Computed values

Compound, Space group, Method, Result, observed
B1 CeN, -, optB86b-vdW, spin moment of Ce 0.28 μB, -
α-CeC2, -, r2SCAN meta-GGA, spin moment of Ce 0.77 μB, "ordered moment 1.74 μB (for Ce, 5 K, neutron powder diffraction)"
monazite CePO4, -, SCAN, spin moment of Ce 0.95 μB, -
Ce3Pd3Bi4, "I-43d, cubic", RPBE, spin moment of Ce 0.54 μB, -
B1 CeS, -, SCAN, spin moment of Ce 1.01 μB, "ordered moment 0.57 μB (cubic, for Ce, 4.2 K)"
CeCoIn5, "P4/mmm, tetragonal", optB88-vdW, spin moment of Ce 0.81 μB; spin moment of Co 0.16 μB, -
CeOs4P12, Im-3, BLYP, spin moment of Ce 0.00 μB, -
CeIn3, "Pm-3m, cubic", PBE+D3, spin moment of Ce 0.72 μB, "ordered moment 0.5 μB (cubic AuCu3 type, for Ce, neutron diffraction)"
filled skutterudite CeFe4P12, Im-3, HSE06+D3, spin moment of Ce 0.73 μB, -
CeNiC2, Amm2, HSE06 hybrid DFT, spin moment of Ce 1.00 μB, "ordered moment 0.25 μB (orthorhombic CeNiC2 type, for Ce, neutron diffraction)"
CePt, "Cmcm, orthorhombic", AM05, spin moment of Ce 0.36 μB, -
CeRhIn5, "P4/mmm, tetragonal", DFT (PBEsol), spin moment of Ce 0.63 μB, "ordered moment 0.59 μB (tetragonal HoCoGa5-type, single crystal, for Ce, neutron diffraction refinement)"
wakefieldite (CeVO4), -, r²SCANh, spin moment of Ce 0.94 μB, -
CeMoO4Cl, Pc, DFT (PBE), spin moment of Ce 0.81 μB; spin moment of Mo 0.07 μB, -
NaCeP2Se6, "P21/c, monoclinic", revTPSS, spin moment of Ce 0.98 μB, -
CeSn3, "Pm-3m, cubic", AM05, spin moment of Ce 0.00 μB, -